Compound & Space group & System & Theory & Remark & Result & measured \\
\hline
rhombohedral Cu2Ge3S2Se3 & #160 & under 0.5 GPa & PET-OMat-S (machine-learned potential) & - & V/N 19 Å3/atom & - \\
monoclinic ordered MoTe0.5Se1.5 & #12 & - & rVV10 & - & V/N 23 Å3/atom & - \\
cubic trititanium aluminide & #221 & in the unit cell of Ti3In & DFT (r2SCAN) & - & density of electronic states g(E) within roughly 0.2 eV on either side of the Fermi level 1.077 states/eV per atom; ħω_p (directional average) 3.067 eV; ρ × λ (directional average) 12.79 10⁻¹⁶ Ω m² & - \\
orthorhombic Al2PtIr & #67 & - & r2SCAN+SOC & - & E_f -0.9 eV per atom & - \\
monoclinic MoHfSe4 & #12 & - & rVV10 & - & frequency of the lowest Γ-point optical mode (negative values denote imaginary frequencies) 71.64 cm^-1 & - \\
15R-SiC & R3m & - & hybrid DFT (HSE06) & - & V/N 10 Å3/atom & SiC (P3m1): volume = 10.34 Å³/atom (diffraction) \\
α-tungsten diphosphide & - & +3% strain applied along the [100] axis & vdW-DF-cx & - & density of electronic states g(E) within roughly 0.2 eV on either side of the Fermi level 0.314 states/eV per atom & - \\
B3 zinc monoxide & - & - & hybrid DFT (HSE06) & - & theoretical min. direct gap 2.378 eV & band gap = 3.27 eV (zinc blende) \\
monoclinic ZnIn5 & #12 & - & DFT (PBEsol) & - & V/N 24 Å3/atom & - \\
TiHg2Cu3 & P-3m1 & - & DFT (PBEsol) & - & density of electronic states g(E) within roughly 0.2 eV on either side of the Fermi level 0.622 states/eV per atom; Voigt–Reuss–Hill shear modulus 26.21 GPa; Young's modulus (Voigt–Reuss–Hill average) 73.65 GPa; C11 210.2 GPa; C12 103.7 GPa; C13 81.95 GPa & - \\
trigonal Cu2SrTe2 & #164 & - & DFT (LDA) & - & V/N 24 Å3/atom & - \\
Sn3Ge8C & P3m1 & - & DFT (LDA) & - & ΘD (elastic) 290.1 K & - \\
monoclinic ordered ZrS0.5SeTe0.5 & #8 & -0.5% strain applied along the [010] axis & rVV10 & - & density of electronic states g(E) within roughly 0.2 eV on either side of the Fermi level 0.114 states/eV per atom; E_strained − E_unstrained 0.212 meV/atom; stress along the uniaxial loading direction (positive for tension) -0.410 GPa & - \\
Pd9Al2Cd & P-3m1 & - & WC & - & density of electronic states g(E) within roughly 0.4 eV on either side of the Fermi level 0.819 states/eV per atom & - \\
Ca4BiTe2Br & I4/mmm & - & optB88-vdW & - & E_f -1.6 eV per atom & - \\
trigonal CoFe2 & #164 & (0001)-plane biaxial strain: +3% & DFT (PBEsol) & - & total magnetic moment per atom 2.3 Bohr magnetons per atom & - \\
tetragonal ordered Mg0.8Zn0.2S0.8Te0.2 & #82 & - & DFT (PBEsol) & - & mean electronic dielectric constant ε∞ 4.936; zero-frequency electronic refractive index (directional average) 2.222; double refraction (ne − no) -0.005 & - \\
tetragonal SnZn2AuLa & #107 & - & DFT (r2SCAN) & - & bulk resistivity at room temperature 28 μΩ-cm & - \\
orthorhombic Sn4VTa3 & #38 & - & PET-OMat-S (machine-learned potential) & - & bulk modulus B 92 GPa & - \\
trigonal ZnCoSr2O2Se2 & #156 & -1% strain applied along the [11-20] axis & CHGNet 0.3.0+D3(BJ) (machine-learned potential) & not the ground state; without LO-TO splitting & ω_max(Γ) 550 cm^-1 & - \\
monoclinic Al2Ga4N4SbP & #8 & (100)-plane biaxial strain: +3% & PET-OMat-S (machine-learned potential) & - & E_strained − E_unstrained 20.82 meV/atom; mean biaxial stress (tension positive) 6.945 GPa & - \\
rhombohedral Mg4NaSb3 & #166 & - & DFT (PBEsol) & without LO-TO splitting & ω_max(Γ) 300 cm^-1 & - \\
wurtzite mercury(II) telluride & - & - & HLE17 & - & theoretical energy band gap 0.0 eV & HgTe (phase not stated): band gap = 0.0 eV (zero-gap material) \\
cubic SnCaF6 & #225 & under 4 GPa & DFT (PBEsol) & - & theoretical energy band gap 5.9 eV & - \\